| Crystal | Symmetry | System | Theory | Remark | Atomic volume [Å^3/atom] | experiment |
|---|---|---|---|---|---|---|
| Ag1 Al1 O2 | R3̄m, rhombohedral | - | PET-OMAD-S+D3(BJ) (machine-learned potential) | - | 10 | Ag1 Al1 O2 (P63/mmc): volume = 11.09 Å³/atom (diffraction) |
| Ag2 Co1 Cu1 | P2/m, monoclinic | +0.8% biaxial strain parallel to (010) | PBEsol | - | 14 | - |
| Sn2Ge3SSe4 | Cm | -0.5% biaxial strain in the (001) plane | PET-OMat-S (machine-learned potential) | - | 25 | - |
| Co1 Cr1 O6 Y2 | P6̄m2, hexagonal | - | PBEsol | - | 12 | - |
| As2 Pd2 Sr1 | I4/mmm, tetragonal | - | PET-OMAD-S (machine-learned potential) | - | 19 | - |
| Au1 Mg1 Na4 | I422, tetragonal | -1.5% biaxial strain parallel to (110) | PBE | - | 29 | - |
| Cd1 Cl1 Sb1 Sn1 | Pmmn, orthorhombic | - | PBEsol | - | 26 | - |
| ScGe2TaO6 | Fm-3m | at 3 GPa | PBEsol | - | 12 | - |
| ordered CdSe₀.₇₅Te₀.₂₅ | P3m1, trigonal | ε_[0001] = -1.5%, uniaxial | r2SCAN | - | 30 | - |
| Gd9W3MoP | P63/mmc | - | PBE+U | - | 26 | - |
| N1 Ru3 Zn1 | Pm3̄m, cubic | - | PBE | - | 13 | - |
| ordered In₀.₅Ga₀.₅S | P3m1, trigonal | - | rev-vdW-DF2 | - | 24 | - |
| F3 Li1 Mn1 | P2₁3, cubic | - | revPBE | not the ground state | 12 | - |
| O6 Pb2 Ta1 Tl1 | Fm3̄m, cubic | - | r2SCAN | - | 14 | - |
| RbLaF4 | R-3m | +0.8% biaxial strain in the (0001) plane | LDA | - | 18 | unstrained RbLaF4 (Pnma): volume = 16.84 Å³/atom (295 K, diffraction) |
| NbVO5 | Cm | -1.2% biaxial strain in the (001) plane | r2SCAN | - | 13 | - |
| monoclinic HfO₂ | P2₁/c, monoclinic | - | PET-OMat-S (machine-learned potential) | - | 12 | volume = 11.53 Å³/atom (diffraction) |
| In1 N3 Sc2 | P3̄m1, trigonal | - | CHGNet 0.3.0 (machine-learned potential) | - | 12 | - |
| In2B5P7 | R3m | - | PBE | - | 15 | - |
| Co1 Cu1 Ti2 | P4/mmm, tetragonal | - | PBEsol | - | 13 | - |
| Ta4Nb2N3 | Cm | - | r2SCAN | - | 13 | - |
| Ag2 Ga1 Li1 | Fm3̄m, cubic | - | PBE+D3 | - | 15 | - |
| Al2 C1 O1 | P6̄m2, hexagonal | pressurized to 6 GPa | SevenNet-0+D3(BJ) (machine-learned potential) | - | 10 | - |
| 2H-Si₀.₅Ge₀.₅ | - | ε_[112̄0] = -1.2%, uniaxial | GFN1-xTB (tight binding) | - | 23 | - |